Calculated properties

Formula	Symmetry	System	Theory	Remark	Result	measured
WMoN2	P3m1	-	PBEsol	-	elastic constant C33 681.0 GPa; elastic constant C44 50.47 GPa	-
ScGaO3	R32	-	PBEsol	-	elastic constant C33 286.6 GPa; elastic constant C44 77.18 GPa; Poisson's ratio (Hill average) 0.317; longitudinal speed of sound in a polycrystal 7.841 km/s; transverse speed of sound in a polycrystal 4.056 km/s; elastic Debye temperature 613.9 K	-
Sr2TiPbO6	P4/mmm	-	PBE	-	elastic constant C33 251.1 GPa; elastic constant C44 65.09 GPa	-
3R-WS2	-	-	GFN1-xTB (tight binding)	-	elastic constant C33 75.99 GPa; elastic constant C44 14.38 GPa	-
rutile GeO2	P42/mnm	-	PBEsol+D3(BJ)	-	elastic constant C33 497.6 GPa; elastic constant C44 133.1 GPa; Poisson's ratio (Hill average) 0.360; longitudinal speed of sound in a polycrystal 7.029 km/s; transverse speed of sound in a polycrystal 3.287 km/s; elastic Debye temperature 519.2 K	C33 = 599.4 GPa (single crystal, ultrasonics), C44 = 161.5 GPa (rutile structure, 298 K), Poisson's ratio = 0.26 (tetragonal), longitudinal speed of sound = 8.56 km/s (rutile, 298 K), transverse speed of sound = 4.9 km/s (rutile, 298 K), Debye temperature = 870 K (tetragonal)
4H-Cu	P63/mmc	-	PBE	-	elastic constant C33 244.1 GPa; elastic constant C44 39.72 GPa	-
2H-SiC	-	B4-type starting model	GFN1-xTB (tight binding)	-	elastic constant C33 469.4 GPa; elastic constant C44 107.4 GPa; Poisson's ratio (Hill average) 0.231; Vickers hardness (empirical estimate) 20.07 GPa; longitudinal speed of sound in a polycrystal 11.37 km/s; transverse speed of sound in a polycrystal 6.721 km/s	SiC (6H, P63mc): Knoop hardness = 2480 kgf/mm², or 24.32 GPa; SiC (phase not stated): longitudinal speed of sound = 12021 m/s (ceramic, direct sintered, density 3.147 g/cm3, ultrasonic), transverse speed of sound = 7.57 km/s (typical polycrystalline ceramic, density 3.16 g/cm3); SiC (α, P63mc): Poisson's ratio = 0.16 (ceramic, 1% voids, 3.177 g/cm3)
rhombohedral GeTe	-	-	rVV10	-	elastic constant C33 36.82 GPa; elastic constant C44 22.81 GPa; Poisson's ratio (Hill average) 0.237; longitudinal speed of sound in a polycrystal 3.301 km/s; transverse speed of sound in a polycrystal 1.939 km/s; elastic Debye temperature 207.4 K	Poisson's ratio = 0.25 (rhombohedral, ceramic, 300 K, derived from ultrasonic sound velocities), longitudinal speed of sound = 3.3 km/s (polycrystal, resonant ultrasound spectroscopy), transverse speed of sound = 1.74 km/s (polycrystal, 300 K, resonant ultrasound), Debye temperature = 166 K (calorimetric, low-temperature limit)
β-GaSe	P63/mmc	-	rev-vdW-DF2	-	elastic constant C33 34.08 GPa; elastic constant C44 8.48 GPa; Poisson's ratio (Hill average) 0.245	-
La2AsF2Cl	P4mm	-	PBE	-	elastic constant C33 94.35 GPa; elastic constant C44 21.40 GPa	-
chalcopyrite AgGaTe2	-	-	PBEsol	-	elastic constant C33 61.97 GPa; elastic constant C44 24.37 GPa; Poisson's ratio (Hill average) 0.336; longitudinal speed of sound in a polycrystal 3.489 km/s; transverse speed of sound in a polycrystal 1.734 km/s; elastic Debye temperature 186.8 K	longitudinal speed of sound = 2.99 km/s, Debye temperature = 212 K (chalcopyrite)
TaCo2Al	P4/mmm	-	PBEsol	doubtful	elastic constant C33 199.5 GPa	-